Formula; Space group; Case; Method; Remark; Highest optical phonon frequency at Γ [cm^-1]; experimental value
CsAu; Fm-3m; -; DFT (LDA); without LO-TO splitting; 63; -
BeTe; P42/mnm; -1% uniaxial strain along [110]; DFT (r2SCAN); without LO-TO splitting; 505; BeTe (F-43m): highest zone-centre phonon 461 cm⁻¹ (film, Raman scattering)